Experimentally, unstrained LaAlO3 (R-3c) has a volume of 11.05 Å³/atom (diffraction). According to PET-OMat-S (machine-learned potential), rhombohedral lanthanum aluminate (space group R3̄c) (under biaxial strain of +1.6% in the (0001) plane) has a volume of 11.4 Å³ per atom. Experiment gives unstrained PbO (tetragonal alpha-PbO, P4/nmm) a band gap of 1.9 eV (optical measurement). According to HSE06, alpha-lead(II) oxide (under biaxial strain of -0.5% in the (001) plane) has a calculated energy gap of 1.96 eV. At the HSE06@PBE level, a freestanding sheet of BiSbTe₃ shows a CBM depth below vacuum of 4.27 eV. According to CHGNet 0.3.0+D3(BJ) (machine-learned potential), ReO3-type scandium fluoride has a minimum optical phonon frequency ω_min at the Γ point (imaginary modes negative) of 107.0 cm-1. According to PBEsol, Li₅BiO (space group F4̄3m) has a calculated energy gap of 0.18 eV. At the r2SCAN+rVV10 level, a sheet of TlI (+1.5% biaxial strain in its plane) shows a minimum optical phonon frequency ω_min at the Γ point (imaginary modes negative) of 20.02 cm-1. According to rSCAN, a freestanding sheet of CrMoO₆ (biaxially strained in plane by -0.5%) has a reciprocal of the direction-averaged inverse hole effective mass of 1.135 m_e. Measurements on Rb (Im-3m) find a volume of 88.56 Å³/atom (90 K, diffraction). At the SevenNet-0 (machine-learned potential) level, body-centered cubic rubidium (remark: doubtful: the result may have an error that comes from the set-up or the analysis) shows a volume of 103.6 Å³ per atom. According to PBEsol, La₈Te (space group P6̄2m) has a unit-cell edge length a of 9.582 angstrom, a c lattice constant of 3.828 angstrom, a mass density of 6.759 g/cc, a nearest-neighbor distance averaged over all atoms of 3.376 angstrom, a minimum first-shell distance around Te of 3.225 angstrom and a longest Te–neighbour distance in the first coordination sphere of 3.828 angstrom. At the PBEsol level, In₂AlP₃ (space group Imm2) shows a unit-cell edge length a of 4.057 angstrom, a b-axis length of 12.16 angstrom, a c lattice constant of 5.733 angstrom, a mass density of 4.104 g/cc and a nearest-neighbor distance averaged over all atoms of 2.424 angstrom. According to MACE-MPA-0 (machine-learned potential), CdHgZnSe₃ (space group P3m1) has a volume of 28.2 Å³ per atom. At the LAK level, RuNiPt₂ (space group P4/mmm) shows a volume of 14.3 Å³ per atom. According to HSE06, rocksalt iron mononitride (keeping the VN lattice) has a calculated energy gap of 0.00 eV. According to GLLB-SC, K₃Cu₃As₂ (space group R3̄m) has a CBM effective mass of 0.49 m_e. At the PET-MAD-S 1.6 (machine-learned potential) level, Si₃Sb₄ (space group I4̄3d) shows a compression modulus of 37 GPa. According to GFN1-xTB (tight binding), willemite-II Si3N4 (space group I-43d) has a minimum optical phonon frequency ω_min at the Γ point (imaginary modes negative) of 234.2 cm-1. According to HSE06, SnSi₇ (space group P4̄3m) (under biaxial strain of -1% in the (001) plane) has a calculated minimum direct band gap of 0.702 eV. At the PBE+D3(BJ) level, Ca₂SrSnF₈ (space group P4mm) shows an E_form of -3.32 eV per atom. According to rigid-ion Morse (force field), SnGeSi₂O₈ (space group Amm2) has a volume of 9.6 Å³ per atom. According to PBEsol, Hf₄CN (space group I4̄m2) (under biaxial strain of -2.25% in the (001) plane) has a density of states within about 0.2 eV of the Fermi energy of 0.366 states/eV per atom and an average in-plane stress (tensile positive) of -11.02 GPa. At the RPBE level, a freestanding sheet of TaWS₃Se (in-plane uniaxial ε = -2%, ⊥ shortest lattice translation) (remark: doubtful) shows an E_vac − EF of 5.43 eV. At the PBE level, NbWCr₂N₂ (space group P4/nmm) (under biaxial strain of -1.5% in the (100) plane) shows a density of states within about 0.4 eV of the Fermi energy of 0.442 states/eV per atom, a total energy per atom referenced to zero strain of 8.065 meV per atom and an average in-plane stress (tensile positive) of -8.111 GPa. In the lab, Al4C3 (R-3m) shows a highest zone-centre phonon of 864 cm⁻¹ (the highest of six Raman-active modes, at room temperature, by Raman spectroscopy, on a powder). At the PBEsol level, rhombohedral aluminum carbide (under biaxial strain of +3% in the (112̄0) plane) (remark: without LO-TO splitting) shows a highest phonon wavenumber at q = 0 (without LO–TO splitting) of 784 cm-1. At the PET-OMAD-S (machine-learned potential) level, ScAl3N4 (space group Cc) shows an E_form of -1.50 eV per atom. At the HSE06@PBE level, MgBe2P2 (space group P-3m1) (-1.6% uniaxial strain along [11-20]) shows a calculated energy gap of 1.12 eV. According to CHGNet 0.3.0 (machine-learned potential), orthorhombic zinc silicon nitride (space group Pna2₁) has a volume of 10.6 Å³ per atom. According to HSE06, GaAlN2 (space group Pm) (remark: doubtful: the result may owe much to the strain of another method's geometry) has a calculated minimum direct band gap of 4.511 eV. At the WC level, NbZrCrN₃ (space group I4mm) (remark: not the ground state) shows a net magnetic moment μ of 0.40 Bohr magnetons per atom. At the PBEsol level, Sr2ZrTiO6 (space group Amm2) (remark: doubtful) shows a reciprocal of the direction-averaged inverse hole effective mass of 1.311 m_e. At the PBE level, WAl4 (space group Cm) shows a density of states within about 0.4 eV of the Fermi energy of 0.279 states/eV per atom. At the Vashishta (force field) level, InP (indium phosphide) ([001] axis strained uniaxially by +1.6%) shows a total energy per atom referenced to zero strain of 1.245 meV per atom and a uniaxial stress σ (positive in tension) of 1.003 GPa. According to PBEsol, In₅GaP₆ (space group P3m1) ([0001] axis strained uniaxially by +1.5%) has a unit-cell edge length a of 4.093 angstrom, a c lattice constant of 20.44 angstrom, a mass density of 4.647 g/cc, a nearest-neighbor distance averaged over all atoms of 2.500 angstrom, a minimum first-shell distance around Ga of 2.370 angstrom and a longest Ga–neighbour distance in the first coordination sphere of 2.469 angstrom.